{"formula": "PtNiCr2N", "sg": "#123", "xc": "BEEF-vdW", "remark": "doubtful: the cell and its end members may not have kept one structure", "energy relative to the composition-weighted average of Ni3PtN and Cr3PtN in their Pm-3m forms [meV per atom]": -33.89}
{"formula": "SiP", "sg": "#164", "case": "under biaxial strain of -1% in the (0001) plane", "measured": "unstrained SiP (Cmc21): volume = 20.64 Å³/atom (293 K, diffraction)", "xc": "rev-vdW-DF2", "mean atomic volume [Å^3/atom]": 20.3}